First-principles data

crystal  symmetry  functional  mean atomic volume [Å^3/atom]  experimental value
Zr2N2Te  I4/mmm  hybrid DFT (HSE06)  17  -
ScAlTe3Cl  P-3m1  r²SCAN+D4  31  -
Co21AuAl17Te2  I4mm  DFT (r2SCAN)  12  -
RbAgIn2O4  P-3m1  DFT (r2SCAN)  15  -
BeCd7SnSi7As12P4  P1  B3LYP  24  -
SbSiTe3  R-3  r²SCAN+D4  33  -
CuNbWO6  R3  hybrid DFT (HSE06)  12  -
KInS2  C2/c  HSE06+D3  27  volume = 27.91 Å³/atom (diffraction)
BiGa3O6F2  Cmmm  optB86b-vdW  11  -
Ag2TaNiSe4  P-42m  DFT (r2SCAN)  27  -
BaMo(PO4)2  C2/m  r²SCAN+U  14  volume = 14.06 Å³/atom (diffraction)
CoNiPt  Imm2  DFT (r2SCAN)  12  -
Cs3InNb4W4O24  P1  r²SCAN+U  16  -
IrPS  P213  hybrid DFT (HSE06)  15  -
WMoS4  Pm  vdW-DF3-opt2  18  -
CsZrTe2  R-3m  r²SCAN+rVV10  34  -